Computed values

stibnite antimony sulfide [#62] by DFT-HSE06 -> volume per atom 26.1 Å^3/atom [experimental value: volume 24.37 Å³/atom (diffraction)]
rutile NiF2 [P42/mnm] by B3LYP -> calculated minimum direct band gap 5.64 eV [experimental value: band gap 9.0 eV]
Pd$_{2}$ZrIn [#225] by vdW-DF2 -> volume per atom 19.7 Å^3/atom
211 MAX phase Ti$_{2}$AlC by PBE+D3 -> ΔE$_{f}$ -0.72 eV/atom
CeRh$_{3}$ [#221] by rVV10 -> volume per atom 17.3 Å^3/atom [experimental value: volume 16.28 Å³/atom (diffraction)]
AgAsSe$_{2}$ [#166] by DFT-PBEsol -> ΔE$_{f}$ -0.09 eV/atom [experimental value: AgAsSe2 (phase not stated): formation enthalpy -54.4 kJ/mol, or -0.141 eV/atom (298 K, EMF)]
platinum monosulfide [#131] by MACE-MPA-0 (a learned potential that was trained on PBE), at its own relaxed structure and not DFT's -> ΔE$_{f}$ -0.42 eV/atom [experimental value: formation enthalpy -81.6 kJ/mol, or -0.423 eV/atom (cooperite)]
K$_{2}$FeGe$_{3}$Se$_{8}$ [#4] by r2SCAN+D4 (remark: in its own antiferromagnetic order) -> magnetization M 0.00 Bohr magnetons per atom
CsCl-type thallium(I) iodide [#221] by vdW-DF2 -> TO(Γ) frequency 23.5 1/cm [experimental value: zone-centre TO phonon 52 cm⁻¹ (CsCl type)]
B1 lithium chloride by B3LYP -> bulk modulus B$_{0}$ 32 GPa [experimental value: bulk modulus 31.68 GPa (NaCl structure, 298 K, from single-crystal elastic constants)]
SmScO3 [Pnma] by DFT (LDA) -> isotropic shear modulus 91.2 GPa, isotropic modulus of elasticity E 236 GPa, isotropic Poisson's ratio 0.294, C$_{11}$ 328 GPa, C$_{12}$ 132 GPa, C$_{13}$ 149 GPa
1T-ferrous iodide by r2SCANh -> cell parameter a 4.072 Å, cell length c 7.059 Å [experimental value: a = 4.04, c = 6.74 Å (CdI2 type)]
ferroelectric lithium tantalate [#161], geometry optimized with r2SCAN by HSE06 with spin-orbit coupling -> calculated bandgap 5.31 eV [experimental value: band gap 4.7 eV]
Heusler Pd$_{2}$HfGa by BLYP -> ΔE$_{f}$ -0.64 eV/atom
HfRh [#221] by r2SCANh -> magnetization M 0.17 Bohr magnetons per atom
sillenite Bi$_{12}$GeO$_{20}$ by HSE06+D3 -> isotropic shear modulus 38.8 GPa, isotropic modulus of elasticity E 98.1 GPa, isotropic Poisson's ratio 0.262, C$_{11}$ 145 GPa, C$_{12}$ 30.8 GPa, C$_{13}$ 30.8 GPa [experimental value: shear modulus 32 GPa, Young's modulus 82 GPa, Poisson's ratio 0.28, C11 128 GPa (point group 23, single crystal), C12 30.5 GPa (single crystal, constant electric field)]
NaBaP$_{3}$O$_{9}$ [#19] by DFT-HSE06 -> ΔE$_{f}$ -2.54 eV/atom
AgTe [#62] by vdW-DF3-opt2 -> ΔE$_{f}$ -0.01 eV/atom
1T-ZrS2 [P-3m1], on the r2SCAN+rVV10 structure by QSGW -> calculated bandgap 2.19 eV [experimental value: band gap 1.68 eV (n-type)]
1T-ZrSe2 [P-3m1] by rVV10 -> ΔE$_{f}$ -1.31 eV/atom
cesium triborate [#19], geometry optimized with r2SCAN by QSGW with the vertex -> calculated bandgap 10.29 eV [experimental value: optical gap 7.42 eV (absorption edge)]
filled skutterudite CeOs$_{4}$P$_{12}$ by revPBE+D3 -> isotropic shear modulus 128 GPa, isotropic modulus of elasticity E 317 GPa, isotropic Poisson's ratio 0.236, C$_{11}$ 378 GPa, C$_{12}$ 111 GPa, C$_{13}$ 111 GPa
pyrite-type NiS2 [Pa-3] by DFT-r2SCAN -> cell parameter a 5.695 Å [experimental value: a = 5.686 Å (295 K, diffraction)]
rock salt yttrium monosulfide by DFT-PBEsol -> bulk modulus B$_{0}$ 104 GPa [experimental value: bulk modulus 93 GPa]
EuCdGeSe$_{4}$ [#40] by r2SCAN+D3 -> ΔE$_{f}$ -1.04 eV/atom
tricobalt tetroxide [#227] by r2SCAN+D4 (remark: without LO-TO splitting) -> highest-frequency Γ mode without LO–TO splitting 692 1/cm [experimental value: highest zone-centre phonon 690 cm⁻¹ (roughly, at room temperature, by Raman scattering, on a polycrystal)]
PbO [P4/nmm] by revPBE (remark: it relaxed far from the starting structure) -> electronic part of the relative permittivity (ε$_{el}$) 3.25
baddeleyite (zirconium dioxide) by HSE06+D3 -> bulk modulus B$_{0}$ 173 GPa [experimental value: bulk modulus 187 GPa (single crystal, average of single-crystal elastic constants from Brillouin scattering)]
Pd$_{2}$HfIn [#225] by MS2 -> ΔE$_{f}$ -0.70 eV/atom
ZnWO4 [P2/c] by BEEF-vdW -> v$_{L}$ 4.68 km/s, shear wave velocity 2.19 km/s, Debye temperature (Θ$_{D}$) 314 K
fluorite terbium dioxide [#225] by PET-OMat (a learned potential that was trained on PBE), at its own relaxed structure and not DFT's (remark: in space group I4/mmm) -> volume per atom 13.6 Å^3/atom [experimental value: volume 11.81 Å³/atom (diffraction)]
Sr2ZnSn2OS6 [P-421m] by revPBE+D3 -> volume per atom 24.3 Å^3/atom